CeBe3Ta4O12 (space group P-1) / r2SCAN+U / volume: 10.3 Å³ per atom
PdBi (space group #194) / r2SCAN meta-GGA / volume: 22.6 Å³ per atom; vs measured: volume 22.04 Å³/atom (diffraction)
Cs$_2$Rb$_2$OCl$_2$ (space group #139) / r2SCAN meta-GGA / volume: 36.5 Å³ per atom
LiPbInO4 (space group Imma) / r2SCAN meta-GGA / volume: 13.6 Å³ per atom
A15 V$_3$Sb / r2SCAN meta-GGA / volume: 14.8 Å³ per atom; vs measured: volume 14.71 Å³/atom (diffraction)
Ca$_5$ZnPb$_3$ (space group #193) / r2SCAN meta-GGA / volume: 29.7 Å³ per atom
Lu2Ni3B6 (space group Cmmm) / r2SCAN meta-GGA / volume: 10.1 Å³ per atom; vs measured: volume 10.29 Å³/atom (diffraction)
KCrTe2 (space group R-3m) / r2SCAN meta-GGA / volume: 29.6 Å³ per atom